Crystal & Space group & System & observed & Method & Formation energy from the elements [eV per atom] \\
\hline
Ag16Zn8MoSi7O32 & P1 & - & - & r2SCAN meta-GGA & -1.5 \\
ordered ZnSe$_{0.5}$S$_{0.5}$ & #122 & - & - & r2SCAN meta-GGA & -0.9 \\
CuIn$_{12}$V$_{3}$O$_{28}$ & #44 & - & - & r2SCAN meta-GGA & -1.8 \\
Pr$_{6}$SiN$_{4}$ & #63 & - & - & r2SCAN meta-GGA & -1.2 \\
Na3GdI3Br3 & R3 & - & - & r2SCAN+rVV10 & -1.7 \\
In$_{7}$Ga$_{24}$AlN$_{32}$ & #215 & - & - & r2SCANh & -0.5 \\
HfSb & #198 & - & - & r2SCAN meta-GGA & -0.6 \\
Ni2MnTe3 & P63/mmc & - & - & rev-vdW-DF2 & -0.1 \\
CaCdO$_{2}$ & #166 & - & - & r2SCAN meta-GGA & -2.3 \\
In$_{2}$GeSe$_{4}$ & #23 & - & - & r2SCANh & -0.5 \\
BaCaTe4 & P4/nbm & - & - & r2SCAN+rVV10 & -1.3 \\
V$_{4}$C$_{3}$ & #65 & - & - & revTPSS & -0.6 \\
Bi$_{15}$V$_{16}$AsO$_{64}$ & #119 & - & - & r2SCAN meta-GGA & -2.1 \\
Ga$_{3}$Re(NO$_{2}$)$_{4}$(NO$_{3}$)$_{16}$ & #1 & - & - & r2SCAN+rVV10 & -0.4 \\
Bi3SbS6 & P21/m & - & - & r2SCAN meta-GGA & -0.4 \\
SeF6 & R-3 & - & - & optB86b-vdW & -1.7 \\
Ni$_{20}$Zn$_{3}$B$_{6}$ & #225 & - & - & r2SCAN meta-GGA & -0.3 \\
Ba2CaPt4Bi4 & Immm & - & - & r2SCAN meta-GGA & -0.7 \\
Ta$_{5}$Ga$_{2}$C$_{3}$ & #166 & - & - & r2SCAN meta-GGA & -0.6 \\
Pd$_{16}$S$_{7}$ & #217 & - & formation enthalpy = -579 kJ/mol, or -0.261 eV per atom (give or take 0.016, at 298 K, by high-temperature mixing calorimetry) & r2SCAN meta-GGA & -0.3 \\
Pt$_{6}$B & #15 & - & - & r2SCAN meta-GGA & -0.1 \\
1T-HfS$_{2}$ & #164 & - & - & r2SCAN+D4 & -1.8 \\
RuIn$_{15}$Ga$_{16}$Sb$_{32}$ & #5 & - & - & r2SCAN+rVV10 & -0.2 \\
CaSc$_{2}$Rh$_{4}$Ge$_{3}$ & #115 & - & - & r2SCAN meta-GGA & -0.7 \\
Hg$_{2}$OBr$_{2}$ & #2 & - & - & HSE06 hybrid DFT & -0.5 \\
Zn$_{4}$Fe$_{4}$ScRh$_{3}$O$_{16}$ & #12 & - & - & HSE06 hybrid DFT & -1.7 \\
HfTaCO & Pnma & no spin & - & r2SCAN meta-GGA & -1.5 \\
DyMn$_{2}$O$_{5}$ & #55 & - & - & r2SCAN+U & -2.7 \\
FeCr$_{8}$Mo$_{7}$F$_{48}$ & #148 & - & - & r2SCAN+U & -2.9 \\
NbV3C2 & Imma & - & - & r2SCAN meta-GGA & -0.5 \\
ThWGe2 & Pnma & - & - & r2SCAN+rVV10 & -0.3 \\
AcAs & #225 & - & - & HSE06 hybrid DFT & -1.7 \\